DFT results

Formula & Space group & Case & Functional & Remark & Result & expt. \\
\hline
As$_{3}$Be$_{4}$Rb & P4/mmm & - & BEEF-vdW & without LO-TO splitting & top zone-centre optical mode 545 cm-1 & - \\
LaN$_{2}$OTa & Fmmm & (001)-plane biaxial strain: -1.5% & GGA-PBEsol & - & electron band mass 0.35 m_0 & - \\
W3Pb & Pm-3n & +0.5% biaxial strain in the (111) plane & r2SCAN meta-GGA & - & reflectance at 589 nm 55.00 %; real refractive index (589 nm) 4.560; k at 589 nm 3.102; real refractive index (193 nm) 1.874; k at 193 nm 2.337 & - \\
Ba2TlSbO6 & Fm-3m & -1.5% biaxial strain in the (001) plane & PET-MAD-S 1.6 (machine-learned potential) & - & energy relative to the unstrained structure 5.400 meV per atom; mean in-plane stress σ$_{∥}$ (positive = tensile) -3.991 GPa & - \\
Co$_{2}$La$_{2}$Pb & R$\bar{3}$m & in the La$_{2}$Co$_{2}$Ge lattice & rev-vdW-DF2 & - & density of states within about 0.2 eV of the Fermi energy 0.957 states/eV per atom & - \\
Ba$_{2}$O$_{8}$Sr$_{4}$Ti & I4/mmm & - & WC & - & volume 17.6 Å3/atom & - \\
C$_{2}$CaF$_{6}$O$_{6}$S$_{2}$ & R$\bar{3}$ & (0001) biaxial strain, ε$_{∥}$ = +2.4%, ε$_{⊥}$ = 0 & HSE06+D3(BJ) & - & theoretical lowest direct bandgap 8.603 eV & - \\
Ag$_{2}$S$_{2}$Sr & I4/mmm & - & PET-OMAD-S (machine-learned potential) & - & bulk modulus B 69 GPa & - \\
antimony(III) oxide & P6$_{3}$mc & at 12 GPa & GGA-PBEsol & - & volume 12.4 Å3/atom & Sb2O3 (Fd-3m) at ambient pressure: volume 17.17 Å³/atom (diffraction) \\
CoV$_{5}$ & Cmmm & - & PET-OMat-S (machine-learned potential) & - & bulk modulus B 189 GPa & - \\
S$_{6}$SeTa$_{2}$TeTi$_{2}$ & Cm & - & PET-OMAD-S (machine-learned potential) & - & lowest optical phonon frequency at Γ (imaginary shown as negative) 84.84 cm-1 & - \\
Cd$_{5}$Hg$_{2}$S$_{4}$Se$_{3}$ & R3m & - & PET-OMAD-S (machine-learned potential) & - & G$_{VRH}$ 14.80 GPa; Young's modulus E in the Hill approximation 40.77 GPa; second-order elastic constant C$_{11}$ 75.90 GPa; second-order elastic constant C$_{12}$ 48.79 GPa; second-order elastic constant C$_{13}$ 39.80 GPa; second-order elastic constant C$_{33}$ 88.33 GPa & - \\
calcium disulfide & P$\bar{3}$m1 & - & DFT-LDA & doubtful: it includes the strain energy of another functional's geometry & total energy with respect to the Pna21 structure 702.8 meV per atom & - \\
AsHf$_{2}$KO$_{6}$ & Amm2 & at 6 GPa & r2SCAN meta-GGA & - & volume 13.3 Å3/atom & - \\
CaCrH$_{6}$ & R$\bar{3}$ & - & r2SCAN meta-GGA & doubtful: two programs disagree under PBEsol & largest local spin magnetic moment μ$_{spin}$ 2.233 μ_B & - \\
AgAl$_{5}$Ti$_{4}$ & P4/mmm & under uniaxial strain of +0.8% in the [001] direction & r2SCAN meta-GGA & - & reflectance at 589 nm 51.35 %; real refractive index (589 nm) 3.118; k at 589 nm 2.946; real refractive index (193 nm) 1.518; k at 193 nm 2.619 & - \\
Al$_{5}$Co$_{2}$Ta & I4/mmm & - & PET-OMat-S (machine-learned potential) & - & bulk modulus B 141 GPa & - \\
indium vanadate & Cmcm & at 10 GPa & PET-MAD-S 1.6+D3(BJ) (machine-learned potential) & - & volume 12.0 Å3/atom & InVO4 (Cmcm) at ambient pressure: volume 13.53 Å³/atom (diffraction) \\
Bi$_{2}$N$_{2}$O$_{2}$Si & P$\bar{3}$m1 & - & GGA-PBEsol & doubtful & static dielectric constant κ 30.3 & - \\
Eu2BiSb2 & Immm & - & PBEsol+U+SOC & - & theoretical E$_{g}$ 0.00 eV & - \\
CN$_{2}$Nb$_{2}$Ta & P3m1 & - & PET-OMat-S (machine-learned potential) & - & volume 11.3 Å3/atom & - \\
CuTe$_{2}$Y & C2/m & - & DFT-LDA & - & harmonic mean of the directional hole effective masses 0.258 m_0 & - \\
O$_{8}$Sb$_{2}$Sr$_{3}$ & R$\bar{3}$m & (0001)-plane biaxial strain: +2% & GGA-PBEsol & doubtful & harmonic mean of the directional hole effective masses 2.799 m_0 & - \\
CsCuSe & P6$_{3}$/mmc & - & GGA-PBEsol & - & formation energy -0.65 eV per atom & - \\
cadmium germanium phosphide & P$\bar{4}$m2 & - & r2SCAN meta-GGA & - & theoretical E$_{g}$ 0.00 eV & CdGeP2 (I-42d): band gap 1.8 eV \\
C10H6Se2 & P-1 & at 1 GPa & rVV10 & - & harmonic mean of the directional hole effective masses 1.636 m_0 & - \\
C$_{6}$H$_{16}$Al$_{2}$Cl$_{4}$N$_{2}$ & P$\bar{1}$ & at 1 GPa & r2SCAN+D3(BJ) & without LO-TO splitting & top zone-centre optical mode 3150 cm-1 & - \\
N$_{4}$Ru$_{3}$Zr & Cmmm & - & rev-vdW-DF2 & - & density of states within about 0.2 eV of the Fermi energy 0.951 states/eV per atom & - \\
Hf3P4 & C2/m & - & PET-MAD-S 1.6 (machine-learned potential) & - & bulk modulus B 82 GPa & - \\
Ca2LaPt2PdGe3 & Amm2 & - & GGA-PBEsol & without LO-TO splitting & top zone-centre optical mode 237 cm-1 & - \\
FeHfIr$_{2}$ & P4/mmm & - & DFT-LDA & - & volume 14.2 Å3/atom & - \\
CsS$_{2}$Tm & R$\bar{3}$m & (0001)-plane biaxial strain: +2% & GGA-PBEsol & - & unit-cell parameter a 4.104 Å; length of lattice vector c 23.32 Å; mass density 5.358 g cm⁻³; average nearest-neighbor distance 2.919 Å; shortest Cs–X distance (X in the first shell) 3.449 Å; d$_{max}$ from Cs to its first coordination shell 3.449 Å & unstrained CsS2Tm (R-3m): a = 4.022, c = 23.941 Å \\